First-principles data

* L12 Fe₃Pt (Pm3̄m, No. 221): GGA-PBEsol N(E) within ~0.4 eV of EF 1.244 states/eV per atom, spin polarization near the Fermi level -26.07 %, max. atomic spin moment ms 2.621 μB [measured: ordered moment = 2.7 μB (for Fe)]
* Al₄CaMg₈ (C2/m, No. 12), neutral calcium-on-magnesium antisite (Ca(Mg)) (14-fold site), simulation box of 26 atoms: GGA-PBEsol N(E) within ~0.4 eV of EF 0.425 states/eV per atom
* BaBi₄In (F4̄3m, No. 216): WC N(E) within ~0.4 eV of EF 0.501 states/eV per atom
* O₆Pt₂Sr (P3̄1m, No. 162), neutral platinum interstitial (Ptᵢ), simulation box of 27 atoms: DFT-LDA N(E) within ~0.4 eV of EF 0.473 states/eV per atom
* LiO₉Ru₂Sr₃ (P3̄, No. 147), neutral ruthenium monovacancy (V(Ru)), simulation box of 45 atoms: HSE N(E) within ~0.4 eV of EF 0.289 states/eV per atom
* Cu2Sn (P4/nmm), Ge substituting for Sn, 1 in 8: HSE N(E) within ~0.4 eV of EF 0.260 states/eV per atom
* Fe₃RhZr₂ (P6₃/mmc, No. 194): r²SCAN N(E) within ~0.4 eV of EF 1.010 states/eV per atom, max. atomic spin moment ms 2.743 μB
* ordered Ge₁.₅Si₁.₅C₂ (C2, No. 5), gallium-for-silicon substitution (Ga(Si)) (site 3 of 3), 1-in-15 replacement: DFT-LDA N(E) within ~0.4 eV of EF 0.125 states/eV per atom
* antiperovskite CNi₃Zn, germanium-for-carbon substitution (Ge(C)), 1-in-8 replacement: vdW-DF3-opt2 N(E) within ~0.4 eV of EF 0.505 states/eV per atom
* Al (P4₁32, No. 213): r2SCAN+D4 N(E) within ~0.4 eV of EF 0.363 states/eV per atom
* RuV₇ (Im3̄m, No. 229), niobium-for-vanadium substitution (Nb(V)) (next to 8 V), 1-in-28 replacement: GAM N(E) within ~0.4 eV of EF 1.351 states/eV per atom
* SSe₃TaW (P3̄m1, No. 164): DFT-LDA N(E) within ~0.4 eV of EF 0.349 states/eV per atom
* InNi₃ (Pm3̄m, No. 221), manganese-for-nickel substitution (Mn(Ni)), 4.17% Mn-doped: HSE (remark: doubtful: this method may have relaxed the cell to another structure than the given one) N(E) within ~0.4 eV of EF 0.314 states/eV per atom, spin polarization near the Fermi level -15.56 %, total magnetic moment per cell 16.2 μB, max. atomic spin moment ms 4.161 μB
* hexagonal Sb₂Te, rhodium-for-antimony substitution (Rh(Sb)) (site 1 of 3), 1-in-24 replacement: SCAN+rVV10 N(E) within ~0.4 eV of EF 0.370 states/eV per atom
* Ru2NiCuAl4 (Cm), Co substituting for Ni, 1 in 4: GGA-PBEsol N(E) within ~0.4 eV of EF 0.377 states/eV per atom
* Sc₂Si₃ (Fdd2, No. 43), lutetium-for-scandium substitution (Lu(Sc)), 1-in-12 replacement: r2SCAN+SOC N(E) within ~0.4 eV of EF 0.356 states/eV per atom